Simulation summary

| crystal | space group | system | measured | functional | mean atomic volume [Å^3/atom] |
|---|---|---|---|---|---|
| tetragonal HfAgGe | No. 139 | - | - | DFT-PBEsol | 17.6 |
| Mg4ZrSiO8 | C2/m | - | - | rigid-ion Morse (force field) | 11.1 |
| zuktamrurite (iron diphosphide) | - | - | - | DFT-r2SCAN | 12.6 |
| ZrWMo2N4 | P-3m1 | -1.5% biaxial strain in the (11-20) plane | - | SevenNet-l3i5 (machine-learned potential) | 10.7 |
| trigonal bismuth triiodide (BiI₃) | No. 162 | - | BiI3 (R-3): volume 42.23 Å³/atom (diffraction) | PET-OMAD-S+D3(BJ) (machine-learned potential) | 37.8 |
| In4Al2B2Sb3As5 | C2 | - | - | DFT (LDA) | 23.9 |
| cubic cesium sodium yttrium fluoride (Cs₂NaYF₆) | No. 225 | - | - | DFT (LDA) | 16.9 |
| cubic BAs | F-43m | - | volume 13.63 Å³/atom (diffraction) | PBE+D3(BJ) | 13.8 |
| rhombohedral MgRuAs₂ | No. 160 | - | - | DFT (LDA) | 22.9 |
| monoclinic V₂Co₃Cu₃ | No. 12 | -1.5% uniaxial strain along [001] | - | PET-OMat-S (machine-learned potential) | 11.5 |
| MgHg2ZnO4 | Pmmm | at 16 GPa | - | MACE-MPA-0 (machine-learned potential) | 11.8 |
| rhombohedral BaFe₂SnO₆ | No. 155 | - | - | PET-OMat-S (machine-learned potential) | 12.8 |